DFT results

[PBEsol] cubic Ba4Sr4Cu3AgSb4 (P-43m): volume = 31.5 Å³/atom
[r²SCAN] orthorhombic ZnAs2 (zinc diarsenide) (Pna21): volume = 23.3 Å³/atom [observed: ZnAs2 (P21/c): volume 23.29 Å³/atom (diffraction)]
[rev-vdW-DF2] Sn2S3Te (P3m1), neutral Te vacancy, 24-atom cell: density of states within about 0.4 eV of the Fermi level = 0.334 states/eV per atom
[r²SCAN] 24R-silicon carbide, Zn-on-Si substitution (Zn_Si) (site 1 of 8), Zn doping level: 12.5%: calculated gap between filled and empty levels = 0.000 eV
[HSE06] CuAu-type copper indium sulfide, P-on-S substitution (P_S), 1 out of 16 (remark: doubtful: it includes the strain energy of another functional's geometry): substitution energy = 1.93 eV
[HISS] triclinic La3Co3Ni3As5P (P1), intermediate pair: density of states within about 0.4 eV of the Fermi level = 0.328 states/eV per atom
[r2SCAN+SOC] rhombohedral HfSeHBr (R3m), 2D form, 2-layer (remark: doubtful): ionization potential = 6.27 eV
[r²SCAN] orthorhombic TiWRu3Co2Ni (I212121): calculated band gap = 0.00 eV
[PBEsol] tetragonal CoPdSi (P4/nmm): lowest optical phonon at the zone centre (negative if imaginary) = 127.3 cm⁻¹
[HSE06] monoclinic Zr7C3N4 (Cm), As-on-N substitution (As_N) (site 2 of 4), 1 out of 12: density of states within about 0.4 eV of the Fermi level = 0.204 states/eV per atom
[r²SCAN] Ca4IrO6 (R-3c), Cr substituting for Ir, 1 in 4 (remark: doubtful: the moment doesn't fit the electron count, so bands are partly filled on this k-mesh): net spin moment of the cell = 6.734 μB, largest spin moment on one atom = 2.422 μB
[PBEsol] orthorhombic Zn2SnO4 (zinc orthostannate) (Cmmm), (110)-oriented surface, 14.4-Å-thick slab: electron affinity = 5.32 eV [observed: Zn2SnO4 (Fd-3m): electron affinity 4.1 eV]
[r²SCAN] In2Ga5P6As (P1): lattice constant a = 3.956 Å, lattice constant b = 8.889 Å, lattice constant c = 9.726 Å
[PBEsol] (110) B2 LaTl surface, 13.9-Å-thick slab: density of states within about 0.2 eV of the Fermi level = 1.000 states/eV per atom
[r²SCAN] rhombohedral OsTlO3 (R-3), neutral O-site vacancy (V_O), 40-atom simulation cell (remark: doubtful): net spin moment of the cell = 8 μB, largest spin moment on one atom = 1.348 μB
[r²SCAN] Sc3Rh2, film with its surfaces parallel to the (0001) planes, thickness ≈ 11 Å, Hf substituted for the outermost Sc: density of states within about 0.2 eV of the Fermi level = 0.721 states/eV per atom
[optB88-vdW] tetragonal BaZnS2 (P42/m): shear modulus (Hill average) = 14.51 GPa, Young's modulus (Hill average) = 37.72 GPa, elastic constant C11 = 47.89 GPa, elastic constant C12 = 14.90 GPa, elastic constant C13 = 25.50 GPa, elastic constant C33 = 61.54 GPa
[r2SCAN+rVV10] trigonal Sn2Sb2Se5 (P-3m1), S-on-Se substitution (S_Se) (next to 3 Sb), S doping level: 20%: lattice constant a = 4.082 Å, lattice constant c = 16.49 Å, mean distance from the doped site to its 3 nearest neighbours = 2.692 Å, change in volume per atom = -2.110 %
[HSE06] (0001) rhombohedral Fe2Co2Ge surface (R-3m), 4.1-Å-thick slab: work function = 3.74 eV
[MVS] orthorhombic SeO2 (selenium(IV) oxide) (Pmc21), Sb-on-Se substitution (Sb_Se) (site 2 of 2), 1 out of 8: calculated widest gap near the Fermi level = 1.991 eV, calculated gap between filled and empty levels = 0.876 eV
[HSE06] triclinic NaAl11N12 (P1), near pair: calculated widest gap near the Fermi level = 2.605 eV, calculated gap between filled and empty levels = 0.250 eV, largest spin moment on one atom = 0.546 μB
[rev-vdW-DF2] LaIrAl3, film with its surfaces parallel to the (100) planes, thickness ≈ 9 Å, In substituted for the outermost Al: work function = 4.07 eV
[LDA] GeBi2Se4 (R-3m), sheet, 1 layer: formation energy = -0.29 eV/atom
[r²SCAN] tetragonal ScAlGe (P4/nmm): density of states within about 0.2 eV of the Fermi level = 0.484 states/eV per atom
[r2SCAN+D3(BJ)] triclinic Bi2Sb4STe8 (P1), In-on-Bi substitution (In_Bi) (next to 2 S and 4 Te), 1 out of 4: substitution energy = -0.38 eV
[SG4] monoclinic ScTi7Ni4 (Cm), pair in the far arrangement (remark: doubtful: it includes the strain energy of another functional's geometry): interaction energy of the pair (negative for attraction) = -0.430 eV
[r²SCAN] orthorhombic PdIrTe3 (Cmc21): density of states within about 0.2 eV of the Fermi level = 0.558 states/eV per atom
[r2SCAN+rVV10] rhombohedral MgCoO3 (R-3): magnetic moment = 0.20 μB/atom
[r²SCAN] LiRaFeF6 (P312), (11-20) surface, 8.0 Å film: electron affinity = 4.86 eV
[PBEsol] cubic TiNi2Sn (Fm-3m), Si-on-Sn substitution (Si_Sn), 1 out of 8: density of states within about 0.4 eV of the Fermi level = 0.647 states/eV per atom
[PBEsol] AgAlSTe (I212121), I substituting for Te, 1 in 8: calculated widest gap near the Fermi level = 0.571 eV, calculated gap between filled and empty levels = 0.000 eV
[SevenNet-0 (machine-learned potential)] monoclinic Cu2CoIrS4 (Pm): formation energy = -0.26 eV/atom